Computed values

In the lab, unstrained Ca2SiO4 (Pnma) shows a volume of 14.02 Å³/atom (diffraction). r²SCAN predicts that γ-dicalcium silicate (Pnma, no. 62) (-4.5% equibiaxial strain in (001)) has a mean atomic volume of 13.0 Å³/atom.